[DFT-LDA] Ni2GaAl in P4/mmm: formation energy = -0.57 eV atom⁻¹
[DFT (PBEsol)] Au2SbAsS4 in P1: volume per atom = 24.3 A^3/atom
[rev-vdW-DF2] Al2HfN2 in C2/m: density of electronic states g(E) within roughly 0.4 eV on either side of the Fermi level = 0.290 states/eV per atom
[DFT (PBEsol)] La2AuCuGe2 in P3m1: formation energy = -0.77 eV atom⁻¹
[PBEsol+DMFT] Mn2Al2SiGe in Imma: largest long-lived d-shell local moment in the paramagnetic state = 1.946 μB, largest instantaneous d-shell moment m_inst = 2.572 μB
[r2SCAN meta-GGA] CdTl4Sb4S in R3m (remark: without LO-TO splitting): highest-frequency Γ mode without LO–TO splitting = 242 cm^-1
[r2SCAN meta-GGA] chalcopyrite CuGaS2: volume per atom = 18.6 A^3/atom; vs lab value: volume 18.75 Å³/atom (diffraction)
[PBEsol+SOC] Fe2AlGa3 in C2: net spin moment = 0.33 μB/atom